Experiment gives unstrained NbTi2 (phase not stated) a band gap of 0 eV (a metal, no gap). mBEEF gives NbTi₂ in Fd3̄m, no. 227 (in the unit cell of NbV₂) a calculated band gap of 0.00 eV.
In the lab, ReSSe (alloy, P-1) shows an optical gap of 1.39 eV (exciton peak in optical absorption). OFR2 predicts that ReSSe in P-3m1 has a calculated band gap of 0.00 eV.
DFT (r2SCAN) gives Ti₄AuSiC₂ in P6̄m2, no. 187 a calculated band gap of 0.00 eV.
hybrid DFT (HSE06) gives VTiWSi₆ in P2, no. 3 (in the unit cell of ZrTiWSi₆) a calculated band gap of 0.00 eV.
WC gives TiGa in Amm2, no. 38 a calculated band gap of 0.00 eV.
hybrid DFT (HSE06) gives rubidium hexachloroplumbate in P3̄m1, no. 164 a calculated band gap of 2.64 eV.
hybrid DFT (HSE06) predicts that CaMg₅Se₆ in C2/m, no. 12 ((100) plane strained biaxially by +1%) has a calculated band gap of 2.92 eV.
hybrid DFT (HSE06) gives ordered Na₁.₅Li₀.₅Se in P4̄m2, no. 115 a calculated band gap of 3.21 eV.
SOGGA11 gives Ca₃InO in Pm3̄m, no. 221 a calculated band gap of 0.00 eV.
DFT-PBEsol predicts that ordered Mg₀.₂₅Cd₀.₇₅Te in P4̄3m, no. 215 has a calculated band gap of 1.06 eV.
DFT (LDA) predicts that ScSb2O4Cl in P4/mmm has a calculated band gap of 0.89 eV.
GAM predicts that TiWPtAl3 in Amm2 has a calculated band gap of 0.00 eV.
As measured, Bi (phase not stated) has a band gap of 0.8 eV (monolayer, planar honeycomb bonded to SiC(0001), topologically nontrivial gap). DFT (LDA) predicts that Bi-IV in Cmce has a calculated band gap of 0.00 eV.
hybrid DFT (HSE06) gives InGa₃AsSb₃ in P3m1, no. 156 (in the unit cell of InGa₃PSb₃) a calculated band gap of 0.00 eV.
hybrid DFT (HSE06) gives SbGaF₆ in R3̄, no. 148 (in the unit cell of SbAlF₆) a calculated band gap of 5.09 eV.
DFT (r2SCAN) gives N₂H₈AtCl in F4̄3m, no. 216 (at 1.5 GPa) a calculated band gap of 4.29 eV.
hybrid DFT (HSE06) predicts that Mo₂CuAl in P4/mmm, no. 123 has a calculated band gap of 0.00 eV.
hybrid DFT (HSE06) gives CsRb2InBr4 in P2/m (+2.4% uniaxial strain along [010]) a calculated band gap of 3.97 eV.
mBJ gives MgCd₂ZnTe₄ in R3m, no. 160 a calculated band gap of 2.02 eV.
DFT (r2SCAN) gives HfRu₂In in P4/mmm, no. 123 a calculated band gap of 0.00 eV.
hybrid DFT (HSE06) gives CdNbPd₂ in P4/mmm, no. 123 a calculated band gap of 0.00 eV.
LAK predicts that germanium in P2₁/m, no. 11 has a calculated band gap of 0.33 eV.
DFT (r2SCAN) predicts that Zn₃SnSe₄ in I4̄2m, no. 121 has a calculated band gap of 0.81 eV.
DFT-PBEsol gives SrZnSi2N4 in I-4 a calculated band gap of 1.91 eV.
B3LYP predicts that SrMg2As2 in P-3m1 (+4.5% uniaxial strain along [0001], other dimensions held) has a calculated band gap of 2.57 eV.
rSCAN predicts that Hf₂NbSi in P4/mmm, no. 123 (in the unit cell of Hf₂NbGa) has a calculated band gap of 0.00 eV.
mBJ gives AuZn₂AlTe₄ in I4̄2m, no. 121 a calculated band gap of 1.68 eV.
PBE0 predicts that Pd2Cl5F3 in Cm (-3.6% biaxial strain in the (001) plane) has a calculated band gap of 2.03 eV.
HSE03 gives MgMoN2 in P63/mmc (+0.8% biaxial strain in the (11-20) plane) a calculated band gap of 1.13 eV.
DFT (r2SCAN) gives LiHf₄InC₂ in P6̄m2, no. 187 a calculated band gap of 0.00 eV.
rVV10 gives PbHgSeTe in P6̄m2, no. 187 (in the unit cell of SnHgSeTe) a calculated band gap of 0.00 eV.
DFT (r2SCAN) predicts that ZrNi₂Si₂ in I4/mmm, no. 139 ((001) plane strained biaxially by +1.2%) has a calculated band gap of 0.00 eV.